Calculated properties

Mn3Co4Pt in P-4m2 / PET-OMat-S (machine-learned potential) / volume: 11.8 Å³ per atom
IrV4Nb in F-43m / r²SCAN+rVV10 / volume: 14.0 Å³ per atom
rhombohedral Cr2Se3 in R-3, -2% biaxial strain in the (0001) plane / GGA-PBEsol / volume: 18.9 Å³ per atom [measured: unstrained Cr2Se3 (R-3): volume 19.49 Å³/atom (diffraction)]
ZrAgP2 in P4/nmm / MS-B86bl / volume: 16.8 Å³ per atom